DFT results

wurtzite gallium(III) nitride, uniaxially strained by -2.4% along [1-100]
functional: HSE06 hybrid DFT
computed minimum direct band gap: 3.143 eV
experiment: unstrained GaN (2H, P63mc): band gap 3.39 eV (direct)

Mo3Nb2Si in Cmmm
functional: PET-OMat-S (machine-learned potential)
transverse elastic wave velocity in the polycrystal: 2.437 km s⁻¹
θ_D from elastic constants: 324.7 K

Ir3AlTa in Cmcm
functional: HSE06 hybrid DFT
DOS within ~0.2 eV of E_F: 0.307 states/eV per atom

PdV8 in I4/mmm, 4.5 GPa
functional: r2SCAN meta-GGA
DOS within ~0.2 eV of E_F: 0.980 states/eV per atom

Mg3Ba3Sb2AsH3 in R3
functional: r2SCAN meta-GGA
volume: 24.8 Å³ per atom

Al3Os4Si in P4/mmm, cell parameters taken from Fe4Al3Si
functional: DFT (PBEsol)
remark: without LO-TO splitting
highest Γ-point phonon frequency: 500 1/cm

ZrSi5C6 in R3
functional: PET-OMAD-S (machine-learned potential)
shear modulus (VRH average): 118.6 GPa
Hill-averaged Young's modulus: 295.3 GPa
second-order elastic constant C11: 363.1 GPa
second-order elastic constant C12: 150.6 GPa
second-order elastic constant C13: 92.33 GPa
second-order elastic constant C33: 348.0 GPa

VPt in Pm-3m
functional: rSCAN
computed band gap: 0.00 eV

zirconium(IV) sulfide (ZrS2) in P63mc, (0001)-plane biaxial strain: -3%
functional: RS-DDH
computed minimum direct band gap: 2.281 eV

CuTaTi in P4/nmm
functional: EAM (force field)
shear modulus (VRH average): 39.94 GPa
Hill-averaged Young's modulus: 106.5 GPa
second-order elastic constant C11: 119.6 GPa
second-order elastic constant C12: 93.77 GPa
second-order elastic constant C13: 97.36 GPa
second-order elastic constant C33: 152.6 GPa

Fr3OBr in P63/mmc
functional: HISS
computed band gap: 2.81 eV

Ca3Cd2Sb4 in C2/m
functional: DFT-LDA
remark: doubtful: it includes the strain energy of another functional's geometry
formation enthalpy: -0.69 eV per atom

AlB3P2Sb2 in Cmm2
functional: PET-MAD-S 1.6 (machine-learned potential)
remark: without LO-TO splitting
highest Γ-point phonon frequency: 644 1/cm

CaCd3F8 in Pm-3m
functional: DFT (PBEsol)
volume: 13.2 Å³ per atom

CaTi2O4-type magnesium aluminum oxide, uniaxially strained by +1% along [001]
functional: HSE06 hybrid DFT
computed band gap: 7.03 eV

SnIn2Ag2Sb in P-4m2
functional: DFT (PBEsol)
mass density: 7.763 g/cm3
average nearest-neighbor distance ⟨d_NN⟩: 2.872 angstrom
lattice parameter along the a axis: 4.707 angstrom
c: 6.620 angstrom
⟨d_NN⟩ (Ag site, 8-fold coordination): 2.877 angstrom

MoV2O8 in Cmm2, (001)-plane biaxial strain: -1%
functional: DFT-LDA
remark: doubtful: it relaxed to a cell whose proportions differ from the given one's by over 8%
volume: 12.2 Å³ per atom
experiment: unstrained MoV2O8 (Cmm2): volume 13.18 Å³/atom (diffraction)

CsKLi4LaAcAs4 in Cm
functional: TASK
computed band gap: 2.02 eV

NbVC2 in P-6m2
functional: r2SCAN meta-GGA
DOS within ~0.2 eV of E_F: 0.566 states/eV per atom
average v_F: 4.535 10⁵ m/s
direction-averaged Drude plasma frequency: 5.351 eV
bare in-plane plasma frequency ω_p,ab: 4.616 eV
intraband plasma frequency ω_p (E ∥ c): 6.579 eV
product of resistivity and electron mean free path, averaged over directions: 8.476 10⁻¹⁶ Ω m²

InWTi2 in P4/mmm, uniaxially strained by +3% along [110]
functional: r2SCAN meta-GGA
volume: 17.6 Å³ per atom

cristobalite-type boron arsenate in I-4, (110)-plane biaxial strain: -1.2%
functional: RS-DDH
computed band gap: 8.21 eV

NaK3Rb2O2Te in Pmm2
functional: HSE06 hybrid DFT
remark: doubtful
direction-averaged hole mass m_h (harmonic mean): 2.472 m_e

YLiTe2 in P3m1
functional: r2SCAN meta-GGA
CBM effective mass: 0.65 m_e

MnTi2B6 in R-3m
functional: DFT (PBEsol)
volume: 8.1 Å³ per atom

GeSi7 in Pmm2
functional: AK13
computed minimum direct band gap: 1.682 eV

SiAsS in P-1
functional: rVV10
shear modulus (VRH average): 12.30 GPa
Hill-averaged Young's modulus: 31.72 GPa
ν_H: 0.289
direction-averaged hole mass m_h (harmonic mean): 1.395 m_e

Cr4Ga in I4/m
functional: MACE-MPA-0 (machine-learned potential)
formation enthalpy: 0.02 eV per atom

GaKH in R-3m
functional: DFT-LDA
computed band gap: 0.00 eV

Zn6SeTe5 in P-4m2
functional: r2SCAN meta-GGA
direction-averaged hole mass m_h (harmonic mean): 0.254 m_e

Cd3PFI2 in Pm
functional: r2SCAN meta-GGA
remark: doubtful
direction-averaged hole mass m_h (harmonic mean): 0.364 m_e

TiSi2C3 in P3m1, 20 GPa
functional: HSE06 hybrid DFT
computed minimum direct band gap: 2.011 eV

SnHfO in P3m1
functional: HSE06 hybrid DFT
remark: without LO-TO splitting
highest Γ-point phonon frequency: 420 1/cm